compound; space group; system; theory; remark; result; measured
hexagonal titanium silicide Ti₅Si₃; P6₃/mcm; vacancy-assisted aluminum migration, occupying the Ti lattice site, associated with a missing Ti atom; r2SCAN; not checked against measurements; solute–vacancy binding enthalpy at 0 K (positive when the pair is bound) 0.15 eV; -
dissociation of adsorbed CH₂NCH into adsorbed CH₂N and adsorbed CH on the Ru/Si-terminated (110) surface of CsCl-type RuSi; -; -; harmonic transition-state theory on RPBE//rev-vdW-DF2; -; "log10 of the forward rate constant in s⁻¹ at 200 °C -0.5; log10 of the forward rate constant in s⁻¹ at 300 °C 1.7; log10 of the forward rate constant in s⁻¹ at 400 °C 3.4; log10 of the backward rate constant in site⁻¹ s⁻¹ at 300 °C and unit coverages 0.5"; -
Ni(acac)2 + AlH₃ → NiH(acac) + AlH₂(acac) (ligand exchange, gas phase); -; acac: acetylacetonate; PBE0-D3(BJ)//ωB97X-D3(BJ); "not checked against measurements; a ground state's spin is unsure"; relative enthalpy of the triplet transition state for step 2 of 2 at 298 K (separated reactants = 0) -149.4 kJ mol⁻¹; -
β-Ga2O3; C2/m; interstitial Ga, charge +2, spin 1/2, about Cs symmetry, nucleus: O with 3 Ga at 1.80 to 1.92 Å, 5.07 Å from the atom with the most spin, mean of 2 alike; HSE06; this charge is never the stable one; "¹⁷O hyperfine coupling (A_xx + A_yy + A_zz)/3 -3.92 MHz; ¹⁷O anisotropic hfi parameter (A∥ − a)/2 -0.42 MHz; C_Q(¹⁷O) 6.74 MHz; quadrupolar asymmetry parameter η_Q 0.04; Voronoi atomic spin population ρ 0.002 electrons; PAW-sphere p spin population of the atom 0.002 electrons"; -
CsCl-type NiAl Σ3 (112)[11̄0] symmetric tilt boundary with Co replacing Ni; -; solute coverage of 1.24 nm⁻²; LDA + Landauer transport; "the same calculation in r2SCAN missed its lab check on pure metals' clean boundaries; the solute hardly binds there; the solute's site lies off the boundary plane; the functionals differ widely on the added resistance; what a magnetic solute adds depends strongly on the functional; the functionals differ on the solute's moment; may not be converged; its magnetic state is unsure"; "additional specific resistance due to the solute 0.036 fΩ m²; Sharvin-corrected specific resistance 0.310 fΩ m²; average reflection probability R 24.6 %; Landauer–Büttiker conductance per unit area 0.7937 ×10¹⁵ S/m²"; -
pair of neutral Ag and Tl atoms in vacuum; -; lowest-lying state found, classical elastic scattering, repulsive part of the interaction, vs. relative kinetic energy; scalar-relativistic CCSD(T); not checked against measurements; "diffusion cross-section Q⁽¹⁾ at E = 100 eV 5.83 Å²; diffusion cross-section Q⁽¹⁾ at E = 300 eV 3.82 Å²"; -
gaseous Mo(MeCp)(CO)(NO); -; name: carbonyl(methylcyclopentadienyl)(nitrosyl)molybdenum; ωB97M-V//ωB97X-D3(BJ); -; multiplicity of the electronic ground state 1; -
Rh_Si in the topmost plane of tetragonal MoSi₂(112) (Si termination); -; Rh shifts off the site during geometry optimization; RPBE on rescaled rev-vdW-DF2 geometries; the same calculation in rev-vdW-DF2 missed its lab check on pure metals; "reaction energy ΔE for host + Rh(s) → Rh-substituted host + Si(s) 0.54 eV; E_seg (vs. equivalent site 4.4 Å deep, negative when this site is preferred) -1.75 eV"; -
Nb5Pd4P4; I4/m; -; r2SCAN; -; "a 10.385 angstrom; unit-cell edge length c 3.621 angstrom"; a = 10.306, c = 3.637 Å (295 K, diffraction)
hexagonal iridium tin boride Ir₆Sn₅B₂; P6̄2m; r2SCAN-relaxed structure; HSE06 + Boltzmann transport with a constant mean free path; not checked against measurements; "orbital MR (B ⊥ I, Bλ = 100 T nm, three-axis average) 3.6 %; orbital MR (B ⊥ I, Bλ = 1000 T nm, three-axis average) 98 %; orbital Δρ/ρ (B ∥ I, three-axis average, Bℓ = 100 T nm) 2.1 %; orbital Δρ/ρ (B ∥ I, three-axis average, Bℓ = 1000 T nm) 31 %"; -
RhCl(PF₃)(ads) → RhCl(ads) + PF₃(ads) on N-covered Rh(111), initial N coverage 6.0 atoms nm⁻²; -; in-plane cell area 1.01 nm²; harmonic transition-state theory on rev-vdW-DF2; "this method missed its lab check on clean surfaces' barriers; the layer rearranges into a lower form than its reference; the layer has a lower arrangement that the search missed"; log10 of the backward rate constant in site⁻¹ s⁻¹ at 300 °C and unit coverages 1.4; -
B-site Si substitutional in a freestanding hexagonal BN sheet; -; -; rev-vdW-DF2; "depends on the cell's size; not checked against measurements"; formation energy when neutral (from diamond-structure Si and α-B) 3.01 eV; -
clean Ru(0001) surface; -; "reaction Ru(cymene)(chd) → C16H21Ru* + H* (by C-H scission; Ru(cymene)(chd) = (1,3-cyclohexadiene)(p-cymene)ruthenium) at a full inhibitor layer of acetic acid (bound by AcOH → C2H3O2* + ½ H2; 7.6 per nm²), less one molecule per cell,, 1.57 nm² supercell, gas pressure 10 Pa"; transition-state theory on rev-vdW-DF2//r²SCAN+rVV10; "not checked against measurements; with estimated vibrations"; "Arrhenius activation energy of the surface reaction starting from the adsorbed state at 250 °C 1.55 eV; log10(k/s⁻¹) from the adsorbed state at 250 °C -2.6; log10 of the back-reaction rate constant in s⁻¹ at 250 °C 9.9; log10 of the probability of reaction per gas-surface collision at 250 °C -18.0"; -
an isolated pair of neutral He and Cr atoms; -; lowest electronic state found, spin-unrestricted; scalar-relativistic r²SCAN; -; "expectation value of S² at a separation of 1.2 Å 6.30; expectation value of S² at a separation of 1.3 Å 12; expectation value of S² at a separation of 1.4 Å 12; expectation value of S² at a separation of 1.5 Å 12; expectation value of S² at a separation of 1.6 Å 12; expectation value of S² at a separation of 1.8 Å 12"; -
*CH₃NH₂ → *CH₃NH + *H on the Al/Ir-terminated IrAl(110) facet; -; -; r²SCAN+rVV10//rev-vdW-DF2; the same calculation in rev-vdW-DF2 missed its lab check; "activation energy from the adsorbed reactant 1.20 eV; transition-state level on the energy profile, with the gas-phase reactant as zero -0.12 eV"; -
amorphous indium gallium oxide with an atomic In:Ga ratio of 3:1; -; "In atom (bonded to 5 O; to 6 O without the defect; 3.89 Å from the defect) at an O vacancy holding one H (charge +1; as H on metal; the missing O was bonded to 3 In and 1 Ga; nearest metals In at 2.1 Å, In at 2.4 Å, In at 2.5 Å, Ga at 3.2 Å and Ga at 3.4 Å)"; HSE06 on r²SCAN geometries; "such values missed their lab check, which had only other elements; a learned potential made the glass; includes a lasting rearrangement of the glass"; ¹¹⁵In quadrupolar coupling constant C_Q -135 MHz; -
an isolated pair of neutral Be and Al atoms; -; lowest electronic state found, relative to the separate atoms; scalar-relativistic PBE0; not checked against measurements; "potential energy of interaction with the atoms 0.25 Å apart 857.6 eV; potential energy of interaction with the atoms 0.3 Å apart 612.9 eV; potential energy of interaction with the atoms 0.35 Å apart 446.5 eV; potential energy of interaction with the atoms 0.4 Å apart 328.5 eV; potential energy of interaction with the atoms 0.45 Å apart 243.9 eV; potential energy of interaction with the atoms 0.5 Å apart 183.1 eV"; -
coincidence interface of Ir(111) with two sheets of graphene; -; 13:16 coincidence cell, 13.9° rotation, graphene strained -0.5% and -0.5%; RPBE+D4; "the same calculation in r2SCAN missed its lab check; an idealized interface"; W_adh 0.75 J/m²; -
compacted amorphous SiO₂; -; one HF molecule, at rest in the lowest-energy site of one cell, centered 2.47 Å from the nearest atom of the pristine glass, shortest contact H–O 1.57 Å; r²SCAN+rVV10; the glass is a bond-switching model; "highest harmonic eigenfrequency of the guest with the glass immobilised 3320 cm-1; 2nd highest guest harmonic frequency in the frozen-host approximation 930 cm-1; harmonic vibrational frequency of the guest's 3rd highest mode with the glass atoms frozen 690 cm-1; 4th highest harmonic frequency of the guest (host atoms fixed) 250 cm-1; 5th highest harmonic frequency of the guest (host atoms fixed) 180 cm-1; 6th highest harmonic frequency of the guest (host atoms fixed) 120 cm-1"; -
amorphous Si3N4 with 4.3 NH2 and 4.3 NH per nm²; -; "(cyclopentadienyl)tris(dimethylamido)hafnium adsorbed on a full inhibitor layer of acetylacetone (enol) (bound by Hacac + NH2* → C5H7O2* + NH3; 3.4 per nm²), less one molecule per cell,, 1.16 nm² cell"; transition-state theory on rev-vdW-DF2//r²SCAN+rVV10; "not checked against measurements; one patch of a glass that a learned potential made; the slab has a lower form; with estimated vibrations"; "k_B T² d ln k_des/dT for molecular desorption at 250 °C 0.67 eV; 150 °C rate constant for desorption as the intact molecule, as log10(k/s⁻¹) 11.2; 250 °C rate constant for desorption as the intact molecule, as log10(k/s⁻¹) 12.7"; -
amorphous multicomponent oxide with In, Ga and Zn cations in a mole ratio of 2:1:1; -; "Zn atom (bonded to 4 O; 2.77 Å from the defect) at interstitial H (charge +1; as a hydroxyl; nearest metals Ga at 2.3 Å, Zn at 2.5 Å, In at 2.7 Å, Ga at 2.7 Å and Zn at 2.8 Å)"; LAK on r²SCAN geometries; "such values missed their lab check; a learned potential made the glass"; ⁶⁷Zn NMR quadrupolar coupling parameter C_Q -30.2 MHz; -
tetragonal Al₃V intermetallic; I4/mmm; 0.2 at% Al above stoichiometry, D0_22 (tI8) polymorph; PBEsol + transition-state theory with r²SCAN vibrations; "the same calculation in r2SCAN missed its lab check on diffusion in compounds; a lower path may exist"; "local Arrhenius slope −k_B ∂ln D/∂(1/T) at 300 °C for net-transport, non-tracer D of V within the basal plane 3.70 eV; base-10 logarithm of the in-plane (basal) diffusion coefficient of V for net transport rather than tracer motion, in cm²/s, at 100 °C -51.8; base-10 logarithm of the in-plane (basal) diffusion coefficient of V for net transport rather than tracer motion, in cm²/s, at 300 °C -34.3; base-10 logarithm of the in-plane (basal) diffusion coefficient of V for net transport rather than tracer motion, in cm²/s, at 400 °C -29.5"; -
the aqueous half-reaction [MoO3F(H2O)2]⁻ + e⁻ ⇌ [MoOF(OH)4]²⁻; -; -; ωB97M-V/SMD//B3LYP-D4 with 12 explicit outer waters; the method's mean absolute error on like measurements is 0.19 V; standard reduction potential E° versus the standard hydrogen electrode -0.32 V; -
elementary step Ta(CH₃)* → Ta* + CH₃* on the Al-terminated Al₃Ta(110) slab; -; -; harmonic transition-state theory on rev-vdW-DF2; this method missed its lab check on barriers; "log10 of the forward rate constant in s⁻¹ at 200 °C 2.7; log10 of the forward rate constant in s⁻¹ at 300 °C 4.4; log10 of the forward rate constant in s⁻¹ at 400 °C 5.6; log10 of the backward rate constant in site⁻¹ s⁻¹ at 300 °C and unit coverages 8.4"; -
amorphous InGaZnO4; -; "O atom (bonded to 2 In and 1 Ga; 3.48 Å from the defect) at interstitial H (charge +1; as a hydroxyl; nearest metals Ga at 2.4 Å, Ga at 2.5 Å, In at 2.5 Å, In at 2.6 Å and Zn at 3.3 Å)"; r2SCAN; "such values missed their lab check; a learned potential made the glass"; "¹⁷O quadrupole coupling C_Q (eQV_zz/h) 5.24 MHz; η_Q 0.43"; -
Ce-doped t-ZrO₂ (P42/nmc, 12.5% Ce on cation sites); -; epitaxial constraint: polar phase (111), biaxial strain 0%, orientation of lowest energy for this phase, 1 SQS, Zr₂₈Ce₄O₆₄; PBEsol; not checked against measurements; "smallest pseudocubic lattice constant 5.113 angstrom; intermediate pseudocubic lattice constant 5.119 angstrom; length of the longest pseudocubic cell edge 5.222 angstrom"; -
organosilicate glass (SiCOH) with one methyl group to each Si (modelled as Si22C22O33H66); -; reaction Si-O + HCl → Si-Cl + H-O of one molecule with one Si-O bond, at one 1.65 Å bond picked for a low product, with the attacked Si bonded to 3 O and 1 C, and the leaving O to 2 Si at an angle of 128° to the bond; r²SCAN on r²SCAN+rVV10 geometries; "the same calculation in r2SCAN+rVV10 missed its lab check on reaction energies; the glass is a bond-switching model"; product-state energy with the free molecule plus empty glass as the zero of energy (negative = more stable) -0.12 eV; -
dissociative electron capture by TeCl(SH) in the gas phase giving TeCl + SH⁻; -; -; B2GP-PLYP-D3(BJ)//ωB97X-D3(BJ); not checked against measurements; thermochemical onset at 0 K 0.00 eV; -
amorphous In-Zn oxide (In:Zn = 1:1); -; "O atom (bonded to 2 In and 1 Zn; 3.76 Å from the defect) at an O vacancy holding two H (charge +2; as one H on metal and a hydroxyl; the missing O was bonded to 4 In; nearest metals In at 1.9 Å, In at 2.2 Å, In at 2.3 Å, In at 2.3 Å and Zn at 3.5 Å)"; LAK on r²SCAN geometries; "such values missed their lab check; a learned potential made the glass"; ¹⁷O quadrupole coupling C_Q (eQV_zz/h) -2.99 MHz; -
SiH₄ on the clean SrO-terminated tetragonal SrTiO₃(001) surface; -; associative (non-dissociative) adsorption at 0.83 nm⁻²; HSE06-D3//r²SCAN+rVV10; "not checked against measurements; the real surface's reconstruction is left out"; adsorption energy, defined as E(adsorbate/surface) − E(surface) − E(free adsorbate) -1.52 eV; -
rock-salt MgO; -; substitutional nickel on the magnesium site; DD-RSH-CAM; -; "d_min(Ni–O), q = -1 2.17 angstrom; Ni displacement from the ideal lattice site, charge state -1 0.00 angstrom"; -
monoclinic HfO₂; -; substitutional iron on the hafnium site, total magnetization (μB): 6 for q = +2, 5 for q = +1; DD-r²SCAN; "the same atoms are lower as another defect; the spin is unsure; the host also self-traps holes; such values missed their lab check"; E_opt (vertical), hole photoionization to the valence band from charge +2 2.06 eV; -